Computed values

1. MgS in No. 186: DFT (PBE) cell volume per atom 23.1 Å³/atom; vs expt.: MgS (Fm-3m): volume 17.61 Å³/atom (diffraction)
2. PtS in No. 131, under 2.5 GPa pressure: DFT (PBEsol) cell parameter a 3.440 angstrom, c-axis lattice parameter 6.068 angstrom, density ρ 10.51 g/cm³, mean nearest-neighbour (NN) spacing 2.293 angstrom, smallest first-neighbour distance of sulfur 2.293 angstrom, longest center-to-vertex distance in the S coordination polyhedron 2.293 angstrom; vs expt.: PtS (cooperite, P42/mmc) at ambient pressure: density 10.2 g/cm³ (calculated from X-ray cell); PtS (cooperite, tetragonal, P42/mmc) at ambient pressure: a = 3.47, c = 6.11 Å
3. NaTlO₂ in No. 166, under 4.5 GPa pressure: PET-OMAD-S (machine-learned potential) mean κ_lat (T = 300 K) 6.249 W m⁻¹ K⁻¹, κph(300 K) perpendicular to the c axis 6.868 W m⁻¹ K⁻¹, c-axis lattice thermal conductivity at 300 K 5.010 W m⁻¹ K⁻¹, mean phonon thermal conductivity κph at 300 K, excluding phonon-isotope scattering 6.257 W m⁻¹ K⁻¹
4. hexagonal ZnS, under uniaxial strain of -3% in the [0001] direction, other dimensions fixed: vdW-DF electron effective mass 0.18 m0; vs expt.: unstrained ZnS (P63mc): electron mass 0.28 m_e (experimental value quoted from Madelung's 1992 compilation)